First-principles data

[DFT-PBEsol] FeGa3 (space group P42/mnm): formation enthalpy = -0.28 eV atom⁻¹; vs experiment: formation enthalpy -99.2 kJ/mol (powder, 298 K, direct synthesis calorimetry)
[MS-B86bl] Nb6IrAl (space group Pm-3): formation enthalpy = -0.35 eV atom⁻¹
[r2SCAN+SOC] hexagonal HfNbCSn (space group P-6m2, hexagonal): formation enthalpy = -0.67 eV atom⁻¹
[LAK] ScTi5 (space group P-62m): formation enthalpy = 0.03 eV atom⁻¹
[TPSS] rhombohedral Cs2MgC2O6 (space group R-3m, rhombohedral) (remark: doubtful: it includes the strain energy of another functional's geometry): formation enthalpy = -1.85 eV atom⁻¹
[MACE-MPA-0 (machine-learned potential)] AgAu4Sn (space group F-43m): formation enthalpy = 0.01 eV atom⁻¹
[rVV10] TaRe2S5Se (space group P3m1): formation enthalpy = -0.58 eV atom⁻¹
[PET-OMat-S (machine-learned potential)] hexagonal Ti5Ta (space group P-62m, hexagonal): formation enthalpy = 0.05 eV atom⁻¹
[DFT-PBEsol] triclinic CaGa2S3Se (space group P1, triclinic): formation enthalpy = -1.07 eV atom⁻¹
[DFT (r2SCAN)] NbMoRuPt (space group Pmmm): formation enthalpy = -0.35 eV atom⁻¹
[MACE-MPA-0 (machine-learned potential)] cubic ScZrSi4 (space group F-43m, cubic): formation enthalpy = -0.28 eV atom⁻¹
[SCAN+rVV10] hexagonal Ta3TiV2N6 (space group P-6, hexagonal): formation enthalpy = -1.38 eV atom⁻¹